DFT results

formula  symmetry  case  functional  calculated band gap [eV]  lab value
LuPd  Cmcm  on the lattice of YPd  AM05  0.0  -
MgTa2O6  C2/m  -  HISS+SOC  7.0  MgTa2O6 (P42/mnm): optical gap 4.28 eV (at an unstated temperature, from the absorption edge in transmission, on a single crystal)